Computed values

## Ba2GeSi (Amm2)
r2SCAN+rVV10 results
volume: 31.7 Å³/atom

## In3P3Se4Sn4 (P1)
r²SCAN results
net magnetic moment: 0.00 μB/atom

## AlCsF6Rb2 (P2_1/m)
r²SCAN results
formation energy: -3.42 eV/atom

## lead fluorobromide (P4/nmm)
r2SCAN+rVV10 results
highest vibration at Γ, without the longitudinal shift: 275 cm⁻¹
strongest Raman line between 120 and 400 cm⁻¹: 121 cm⁻¹
scattering efficiency of the strongest Raman line between 120 and 400 cm⁻¹: 136.4 10⁻⁹ per cm and steradian
scattering efficiency of all the Raman lines between 120 and 400 cm⁻¹, longitudinal ones aside: 232.5 10⁻⁹ per cm and steradian
share of the strongest Raman line between 120 and 400 cm⁻¹ in the spectrum's area: 27 %

## Ag3F11Mg2Pb2 (P-1)
r²SCAN results
remark: without LO-TO splitting
highest zone-center phonon frequency: 523 cm-1

## hafnium trisulfide (P2_1/m)
r2SCAN+rVV10 results
volume: 20.4 Å³/atom

## orthorhombic sodium tantalate (Pnma)
r²SCAN results
formation energy: -2.90 eV/atom
experimental value: formation enthalpy = -1378 kJ/mol (orthorhombic perovskite, powder, 298 K, oxide melt solution calorimetry with thermochemical cycle)

## zirconium nitride fluoride (R-3m)
r²SCAN results
formation energy: -2.80 eV/atom

## Ge4I2Te3 (Cm)
optB88-vdW results
formation energy: -0.17 eV/atom

## Ga3NiY2 (P3m1)
r²SCAN results
width of the hyperbolic range of photon energy: 0.00 eV
chroma C*: 9
lightness L*: 80
redness a*: 0.00
yellowness b*: 9
least plasma energy over polarisations: 2.75 eV

## Te7Y (Pm-3m)
PBE results
net magnetic moment: 0.00 μB/atom

## Ba3F2N2Sr (Cm)
r²SCAN results
hydrostatic piezoelectric coefficient: 5.0 pC/N
largest piezoelectric shear coefficient: 110.9 pC/N
largest coupling of a shear thickness vibration: 27.1 %

## AlGeS3 (R-3)
r²SCAN results
electronic permittivity by r2SCAN: 6.46

## Pd2PtTl3 (Cccm)
r²SCAN results
calculated band gap: 0.00 eV

## LaTeCl (P4/nmm)
r2SCAN+rVV10, Reuss's bound at 300 K results
Reuss bulk modulus at 300 K by r2SCAN with dispersion forces: 59.5 GPa

## SnO (Cmcm)
r2SCAN+rVV10 results
density: 5.22 g/cm³
energy above competing phases: 109 meV/atom
cohesive energy: 4.51 eV/atom
experimental value: SnO (P4/nmm): cohesive energy = 837.1 kJ/mol, or 4.338 eV per atom (standard enthalpy of atomisation at 298 K); SnO (tetragonal, PbO (red) type, P4/nmm): density = 6.4 g/cm³ (X-ray)

## AgLaSb2 (I4/mmm)
r2SCAN+rVV10 results
volume: 26.4 Å³/atom

## CCdNb2 (R-3m)
r2SCAN+rVV10 results
volume: 15.6 Å³/atom

## CdLi2P2Zn (P-4m2)
r²SCAN results
volume: 17.1 Å³/atom

## YPtP (P-6m2)
linear response in PBEsol results
electron-phonon coupling λ: 0.46

## 2H-LiNbSe2
HSE06, on the structure from r2SCAN, of the electrons alone, at long wavelengths results
refractive index in HSE06: 3.554
birefringence in HSE06: 1.231

## Cd4LuRh (F-43m)
r²SCAN results
volume: 19.8 Å³/atom

## cubic strontium molybdate(IV) (Pm-3m)
r²SCAN results
largest atomic moment: 0.78 μB
magnetisation: 0.00 T
size of the spin polarisation at Fermi level: 0.0 %
lead of parallel spins over the best other order: -95 meV per magnetic atom

## CaInMg (Pnma)
r²SCAN results
volume: 27.5 Å³/atom

## Au2Ca (I4/mmm)
PBEsol results
volume: 20.5 Å³/atom
experimental value: Au2Ca (Imma): volume = 21.88 Å³/atom (diffraction)

## AgSb3Th2 (P-4m2)
PBEsol results
phonon-limited resistivity at 300 K: 65.1 μΩ cm

## CuI6LiTe (R3)
r2SCAN+rVV10 results
calculated least direct gap: 1.51 eV

## CsRbSn2Bi2 (P-6m2)
r2SCAN with spin-orbit coupling results
inversion energy by r2SCAN (negative if inverted): -0.64 eV

## L12 TaCo3 (Pm-3m)
r²SCAN results
formation energy: -0.08 eV/atom

## Mg2BC (P63/mmc)
r2SCAN+rVV10 results
plasmonic quality −ε1/ε2 at 633 nm: 1.77
reflectance at 633 nm: 77 %

## CF4MgZr2 (P-3m1)
r2SCAN+rVV10 results
least plasma energy over polarisations: 0.01 eV
share of sunlight that a flat surface absorbs: 45 %
plasmonic quality −ε1/ε2 at 1550 nm: 2.66
reflectance at 1550 nm: 67 %
contrast of the reflectance between polarisations at 1550 nm: 72 points

## ZnCN2 (I-4m2)
HSE06 results
volume: 13.3 Å³/atom
experimental value: ZnCN2 (I-42d): volume = 13.16 Å³/atom (293 K, diffraction)